compound  symmetry  method  result  experimental value
Co4Cr2GeSi  P4/mmm  PBE  volume 11.5 Å³/atom  -
Co2V5B12  Immm  PBE  density 5.61 g/cm³; energy above competing phases -1 meV/atom; cohesive energy 6.57 eV/atom; states at Fermi level 0.40 per eV per atom  -
HfPbS3  Pnma  HSE06  theoretical band gap 2.16 eV  -
LiCsSi2  Fd-3m  HSE06  theoretical band gap 1.17 eV  -
SnZr2BaS6  Pmn21  r2SCAN  formation energy -1.67 eV/atom  -
Sr2Rb2Te3  I213  r2SCAN+rVV10  density 4.58 g/cm³; energy above competing phases 71 meV/atom; cohesive energy 3.47 eV/atom  -
Mn2KF7  C2/c  PBE  volume 15.8 Å³/atom  -
TiCr3S6  Cmc21  r2SCAN  volume 17.8 Å³/atom  -
Mn6FeIr3  Cmmm  r2SCAN  volume 13.5 Å³/atom  -
Sc2MnO4  Fd-3m  r2SCAN+U  formation energy -3.38 eV/atom  -
cubic Laves phase Fe2Np  -  r2SCAN  volume 15.7 Å³/atom  volume 15.19 Å³/atom (diffraction)
ZrI3  P63/mcm  r2SCAN+rVV10  volume 37.8 Å³/atom  volume 37.78 Å³/atom (diffraction)